NbWS2Te2 (Pm); optB88-vdW (remark: doubtful: it includes the strain energy of another functional's geometry); ΔH_mix relative to WSTe (R3m) and NbSTe (R3m): 3.210 meV per atom
ordered HgSe0.5Te0.5 (Pmc2_1), (010) surface plane, thickness t = 7.7 Å; GGA-PBE; ionisation energy: 4.83 eV
tetradymite (Bi2Te2S) (R-3m), freestanding sheet, 2 monolayers; PBE+D3(BJ); calculated minimum vertical band gap: 0.655 eV; vs measured: bulk Bi2Te2S (R-3m): band gap = 0.22 eV (polycrystal, from the Seebeck coefficient against temperature)
ilmenite lithium niobate; GGA-PBEsol; calculated minimum vertical band gap: 3.976 eV; vs measured: LiNbO3 (R3c): smallest direct gap = 4.0 eV (single crystal, 298 K, direct transition)
LaYTaNbO8 (C2); GGA-PBE; E_f: -3.21 eV per atom
KO4I (I41/a), neutral I vacancy, 24-atom cell, from the pure elements; revPBE+D3(BJ) (remark: doubtful: it includes the strain energy of another functional's geometry); formation energy E_f: 0.28 eV
Hf-Au compound Hf2Au (I4/mmm), (001) surface plane, thickness t = 5.8 Å; GGA-PBEsol; average nearest-neighbor distance ⟨d_NN⟩: 2.889 Å; distance between the top and bottom atomic planes of the slab: 3.576 Å; min. internuclear distance: 2.889 Å
ordered Ge0.1Si0.9 (Cm), neutral Li_i defect, 30-atom cell, Si-rich growth conditions; GGA-PBEsol; formation energy E_f: 0.10 eV
BiSbSe2Te, I substituting for Te in a sheet, 14.3% I; GGA-PBEsol (remark: doubtful); total magnetization of the cell: 0.129 Bohr magnetons; maximum local spin moment: 0.004 Bohr magnetons
Cs2HfF6 (P-3); GGA-PBEsol; a: 6.318 Å; cell parameter along the c axis: 4.976 Å
W2MoS5Se, neutral W vacancy (next to 5 S and 1 Se) in a sheet, 27-atom cell, from the pure elements; GGA-PBE; formation energy E_f: 6.38 eV
WGeSi (I4mm), (110) surface plane, thickness t = 11.6 Å; GGA-PBE; surface energy γ: 1.96 J/m^2